Computed values

crystal & symmetry & case & method & mean atomic volume [Å³/atom] & expt. \\
\hline
Na1 O2 Tm1 & I4$_1$/amd & +3% biaxial strain in the (001) plane & MACE-MPA-0 (machine-learned potential) & 13.8 & - \\
CuInO2 & P3m1 & -2.25% biaxial strain in the (0001) plane & DFT (LDA) & 13.0 & unstrained CuInO2 (R-3m): volume 13.60 Å³/atom (diffraction) \\
L10 VIr & - & - & revPBE & 14.1 & volume 14.00 Å³/atom (diffraction) \\
Al3As2Sb & P3m1 & - & PBE+D3(BJ) & 24.7 & - \\